DFT results

Q: What does rigid-ion Morse (force field) give for SrAl2SnO6 (space group I-42m) (at 4 GPa)?
A: The V/N is 10 A^3/atom.

Q: What does PET-MAD-S 1.6 (machine-learned potential) give for Al1 N1 (ε_biax = +0.75% in the (0001) plane)?
A: The V/N is 11 A^3/atom.
Experiment gives unstrained Al1 N1 (P63mc) a volume of 10.43 Å³/atom (diffraction).